First-principles data

2H-SiC in P63mc, +2.4% uniaxial strain along [1-100]
functional: Tersoff (force field)
V/N: 10.5 Å^3/atom
measured: unstrained SiC (P63mc): volume 10.34 Å³/atom (diffraction)

Pt in Cmcm
functional: GGA-PBEsol
lowest zone-center optical phonon frequency (negative if imaginary): -46.85 cm⁻¹

B3 Os2 in P63/mmc
functional: HSE
remark: doubtful: it includes the strain energy of another functional's geometry
formation enthalpy: -0.31 eV per atom

La3SbTe2 in Immm
functional: r²SCAN+D3(BJ)+SOC
mean density of states in a window of roughly ±0.2 eV centred on EF: 0.547 states/eV per atom